r²SCAN+SOC gives BaSnF6 [R-3m] (-2% uniaxial strain along [11-20]) a mean atomic volume of 15.0 Å^3/atom.
HSE06+D3(BJ) predicts that rhombohedral VN2S6 [R3, rhombohedral] ((0001) plane strained biaxially by +1.5%) has a mean atomic volume of 16.8 Å^3/atom.
PBEsol predicts that tetragonal Cd2GeSe4 [I-42m, tetragonal] has a mean atomic volume of 27.6 Å^3/atom.
r2SCAN gives tetragonal K3InI4 [I4/mmm, tetragonal] (under uniaxial strain of +3% in the [100] direction) a mean atomic volume of 45.1 Å^3/atom.
PET-OMAD-S+D3(BJ) (machine-learned potential) gives monoclinic Br2ICl [C2/m, monoclinic] a mean atomic volume of 29.2 Å^3/atom.
r²SCAN+rVV10 gives barytocalcite BaCaC2O6 a mean atomic volume of 13.1 Å^3/atom. In the lab, it shows a volume of 13.32 Å³/atom (diffraction).
PBEsol gives trigonal InGa5N3As3 [P3m1, trigonal] a mean atomic volume of 17.3 Å^3/atom.
r2SCAN gives hcp Fe ((11-20) plane strained biaxially by -0.75%) a mean atomic volume of 9.8 Å^3/atom. When unstrained Fe (Im-3m) is measured, the volume is 11.84 Å³/atom (diffraction).
HSE06+D3 predicts that Au2N2C2SO [Pm] (+1% biaxial strain in the (001) plane) has a mean atomic volume of 19.4 Å^3/atom.
PBEsol gives rhombohedral Ca2Co3Au [R-3m, rhombohedral] ((10-10) plane strained biaxially by +2%) a mean atomic volume of 16.5 Å^3/atom.
PET-OMat-S (machine-learned potential) predicts that GaAl2P3 [C2221] has a mean atomic volume of 20.9 Å^3/atom.
optB88-vdW gives cubic YAg4Ga [F-43m, cubic] a mean atomic volume of 19.8 Å^3/atom.
HSE12s gives ZrRu2Zn [P4/mmm] a mean atomic volume of 15.0 Å^3/atom.
r2SCAN predicts that trigonal HfPt2O6 [P-31m, trigonal] has a mean atomic volume of 11.4 Å^3/atom.
HSE06 predicts that InB3P3As [P3m1] has a mean atomic volume of 15.3 Å^3/atom.
HSE06 predicts that monoclinic Rb2LaBiTe2S2 [P2/m, monoclinic] has a mean atomic volume of 35.5 Å^3/atom.
vdW-DF3-opt2 gives monoclinic Zr2SSe2Te [Pm, monoclinic] a mean atomic volume of 26.0 Å^3/atom.
SevenNet-0 (machine-learned potential) predicts that rhombohedral Ag8SF6 [R-3, rhombohedral] has a mean atomic volume of 16.9 Å^3/atom.
PET-OMAD-S (machine-learned potential) gives tetragonal Ag3PS4 [I-42m, tetragonal] a mean atomic volume of 20.8 Å^3/atom. In experiments on Ag3PS4 (Pmn21), the volume is 21.32 Å³/atom (diffraction).
r2SCAN gives ScGaZnO4 [R3m] (+1.5% biaxial strain in the (0001) plane) a mean atomic volume of 11.4 Å^3/atom.
HISS predicts that rhombohedral Ba2ZnCuAl6 [R-3m, rhombohedral] has a mean atomic volume of 23.4 Å^3/atom.
LDA predicts that monoclinic Sr2ZrPbO6 [P2_1/c, monoclinic] has a mean atomic volume of 13.9 Å^3/atom.
BEEF-vdW predicts that orthorhombic Ba2Zn4AlGaPb2 [Amm2, orthorhombic] has a mean atomic volume of 26.4 Å^3/atom.
HSE06+D3(BJ) predicts that rhombohedral Al2NP [R3m, rhombohedral] has a mean atomic volume of 14.5 Å^3/atom.
PET-OMAD-S (machine-learned potential) predicts that tetragonal HfSb2 [P4/nmm, tetragonal] has a mean atomic volume of 23.6 Å^3/atom. Experiment gives HfSb2 (Pnnm) a volume of 24.00 Å³/atom (diffraction).
vdW-DF-C09 predicts that cubic KAg2AlF6 [Fm-3m, cubic] has a mean atomic volume of 14.5 Å^3/atom.
PBEsol predicts that InAu2Sb [R-3m] has a mean atomic volume of 22.2 Å^3/atom.
optB88-vdW gives orthorhombic W2RuPt [Cmmm, orthorhombic] a mean atomic volume of 15.2 Å^3/atom.
r2SCAN gives trigonal TaMo2SiC4 [P3m1, trigonal] a mean atomic volume of 12.3 Å^3/atom.
MACE-MPA-0 (machine-learned potential) predicts that rhombohedral Cd2HgBe2S5 [R3m, rhombohedral] has a mean atomic volume of 21.4 Å^3/atom.
HSE06 gives monoclinic Rb2LiTlI4 [P2/m, monoclinic] a mean atomic volume of 43.7 Å^3/atom.
LDA gives monoclinic Al2Se5 [C2/m, monoclinic] a mean atomic volume of 23.6 Å^3/atom.